Calculations on Na2IrO3 (space group C2/m) with r2SCAN meta-GGA yield an atomic volume of 11.3 Å³/atom.

With MACE-MPA-0 (machine-learned potential), we obtain for CaLa3As3S (space group P-6m2) a lowest optical phonon frequency at Γ (imaginary shown as negative) of 46.57 cm⁻¹.

Calculations on YSc$_{3}$Al$_{2}$N$_{6}$ (space group No. 5) ((001) biaxial strain, ε = +2%) with r2SCAN meta-GGA yield a conduction-band effective mass of 0.36 mₑ.

With PBE+D3, we obtain for ordered Na$_{0.8}$Li$_{0.2}$F (space group No. 166) (-0.5% [0001] uniaxial strain) a computed smallest valence-to-conduction band gap at the same k-point of 6.496 eV.

With DFT-LDA, we obtain for W$_{2}$Mo$_{2}$SSe$_{7}$ (space group No. 6) ((001) biaxial strain, ε = +3%) a reciprocal of the direction-averaged inverse hole effective mass of 0.755 mₑ.

With vdW-DF-C09, we obtain for Au$_{3}$AsSe$_{4}$ (space group No. 121) an atomic volume of 26.5 Å³/atom.

With DFT (PBEsol), we obtain for L10 PtPd (space group No. 123) ((001) biaxial strain, ε = -1.5%) an out-of-plane strain ε$_{⊥}$ for the (001) orientation of 2.152 %.

Calculations on Ba$_{8}$As$_{4}$OH$_{2}$ (space group No. 139) with DFT (PBEsol) yield an elastic constant C$_{13}$ of 19.28 GPa, an elastic constant C$_{33}$ of 83.00 GPa, an elastic constant C$_{44}$ of 13.57 GPa, a VRH Poisson's ratio of 0.283, a longitudinal wave velocity of the polycrystalline aggregate of 3.550 km s⁻¹ and a polycrystalline transverse sound velocity of 1.953 km s⁻¹.

With PET-OMAD-S (machine-learned potential), we obtain for Ru3Cu (space group Pmm2) a modulus of rigidity (Hill average) of 118.8 GPa, a polycrystalline Young's modulus (Hill) of 311.8 GPa, a VRH Poisson's ratio of 0.312, a longitudinal wave velocity of the polycrystalline aggregate of 6.085 km s⁻¹, a polycrystalline transverse sound velocity of 3.178 km s⁻¹ and a Debye characteristic temperature from elastic data of 450.8 K.

Calculations on GeSi3O8 (space group P312) (P312 order with 38% unlike pairs) with MACE-MPA-0 (machine-learned potential) yield an atomic volume of 16.8 Å³/atom.

Calculations on PtNi$_{3}$Si$_{4}$ (space group No. 65) with DFT (PBEsol) yield an atomic volume of 11.8 Å³/atom.

With PET-OMat-S (machine-learned potential), we obtain for Al$_{2}$NP (space group No. 156) ((0001) biaxial strain, ε = -3%) a strain energy of 17.03 meV atom⁻¹ and a mean biaxial stress (tension positive) of -6.363 GPa.

Calculations on 2H-MoSSe (space group No. 186) (at 1 GPa) with r²SCAN+D3(BJ) yield an atomic volume of 18.7 Å³/atom.

Calculations on Sr$_{3}$ZrSn$_{2}$O$_{9}$ (space group No. 164) with DFT (PBE) yield a lowest optical phonon frequency at Γ (imaginary shown as negative) of -123.5 cm⁻¹.

With DFT (PBE), we obtain for SnSi3 (space group P-4m2) an elastic constant C$_{33}$ of 118.2 GPa, an elastic constant C$_{44}$ of 56.28 GPa, a VRH Poisson's ratio of 0.226, a theoretical Vickers hardness (H$_{v}$, empirical model) of 7.092 GPa, a longitudinal wave velocity of the polycrystalline aggregate of 6.136 km s⁻¹ and a polycrystalline transverse sound velocity of 3.651 km s⁻¹.

Calculations on ordered Ge$_{0.9}$Si$_{0.1}$ (space group No. 119) ((001) biaxial strain, ε = +2.4%) with GFN1-xTB (tight binding) yield an atomic volume of 24.7 Å³/atom.

Calculations on ordered Sn$_{0.5}$Ge$_{0.25}$Si$_{0.25}$ (space group No. 156) ((0001) biaxial strain, ε = +0.75%) with DFT (PBE) yield a strain energy of 1.129 meV atom⁻¹ and a mean biaxial stress (tension positive) of 0.874 GPa.

With DFT (PBEsol), we obtain for Sn$_{2}$GeSiO$_{8}$ (space group No. 65) (-2% [010] uniaxial strain) a computed smallest valence-to-conduction band gap at the same k-point of 1.510 eV.

Calculations on calcite-type CoCO$_{3}$ (-1.5% [0001] uniaxial strain) with DFT (PBE) yield a strain averaged over the two transverse directions of 0.325 %.

Calculations on rhombohedral Sb$_{2}$Se$_{3}$ with PBE+D3 (remark: without LO-TO splitting) yield an ω$_{max}$(Γ) of 206 cm⁻¹. In the lab, Sb2Se3 (orthorhombic Pbnm, Pnma) shows a highest zone-centre phonon of 213.3 cm⁻¹ (single crystal, Raman spectroscopy).

With PBE+SOC, we obtain for TaMo (space group Cmmm) (+1.5% biaxial strain in the (100) plane) a density of states within about 0.2 eV of the Fermi energy of 0.743 states/eV per atom and an average v$_{F}$ of 6.288 10⁵ m/s.

With GFN1-xTB (tight binding), we obtain for gray tin (Sn) a modulus of rigidity (Hill average) of 17.17 GPa, a polycrystalline Young's modulus (Hill) of 46.95 GPa, an elastic constant C$_{11}$ of 74.70 GPa, an elastic constant C$_{12}$ of 50.93 GPa, an elastic constant C$_{44}$ of 21.97 GPa and a VRH Poisson's ratio of 0.367. In the lab, it shows a C11 of 69 GPa (inelastic neutron scattering), a C12 of 29.3 GPa (semiconducting form) and a C44 of 36.2 GPa (gray tin, 300 K). In the lab, Sn (I41/amd) shows a shear modulus of 20.8 GPa. In the lab, Sn (tetragonal, I41/amd) shows a Poisson's ratio of 0.33 (298 K). In the lab, Sn (β, I41/amd) shows a Young's modulus of 50 GPa.

Calculations on HfN (space group P63/mmc) (-2% biaxial strain in the (0001) plane) with DFT (PBE) (remark: without LO-TO splitting) yield an ω$_{max}$(Γ) of 645 cm⁻¹.

With DFT (PBEsol), we obtain for a 2D sheet of Mo$_{3}$SSe$_{3}$Te$_{2}$ (isotropic in-plane strain of -0.5%) a strain energy of 0.769 meV atom⁻¹ and a mean in-plane 2D stress (positive = tensile) of -0.675 N/m.

With LAK, we obtain for LiInO$_{2}$ (space group No. 123) a computed VBM–CBM gap of 0.00 eV. In experiments on LiInO2 (I41/amd), the optical gap is 4.0 eV (from a Tauc plot, at an unstated temperature, by diffuse reflectance, on a powder).

With optB88-vdW, we obtain for PtSeTe (space group P3m1) a density of states within about 0.2 eV of the Fermi energy of 0.338 states/eV per atom, an average v$_{F}$ of 4.654 10⁵ m/s, a modulus of rigidity (Hill average) of 23.65 GPa, a polycrystalline Young's modulus (Hill) of 60.87 GPa, an elastic constant C$_{11}$ of 125.3 GPa and an elastic constant C$_{12}$ of 43.75 GPa.

With DFT (PBEsol), we obtain for TlGaPAs (space group No. 25) (using the InGaPAs cell parameters) a modulus of rigidity (Hill average) of 32.66 GPa, a polycrystalline Young's modulus (Hill) of 85.08 GPa, a VRH Poisson's ratio of 0.302, a longitudinal wave velocity of the polycrystalline aggregate of 4.185 km s⁻¹, a polycrystalline transverse sound velocity of 2.227 km s⁻¹ and a Debye characteristic temperature from elastic data of 257.0 K.

Calculations on PdAg$_{3}$Co$_{2}$Sn$_{2}$ (space group No. 6) with PET-OMat-S (machine-learned potential) yield a lowest optical phonon frequency at Γ (imaginary shown as negative) of 60.51 cm⁻¹.

Calculations on AlIn$_{2}$GaS$_{6}$ (space group No. 146) with MACE-MPA-0 (machine-learned potential) yield a lowest optical phonon frequency at Γ (imaginary shown as negative) of 56.24 cm⁻¹.

Calculations on KNaCr2Se4 (space group C2/m) (spins alternating (001) planes) with vdW-DF-cx yield a computed VBM–CBM gap of 0.92 eV.

Calculations on L11 NiCu (at 2 GPa) with DFT (PBEsol) yield a DOS(E$_{F}$) of 0.772 states/eV per atom and an average v$_{F}$ of 3.921 10⁵ m/s.

With DFT (PBEsol), we obtain for GaP (space group No. 166) ((0001) biaxial strain, ε = -1.5%) (remark: doubtful) a static k value of 13.7. When unstrained GaP (cubic, F-43m) is measured, the static permittivity is 11.11.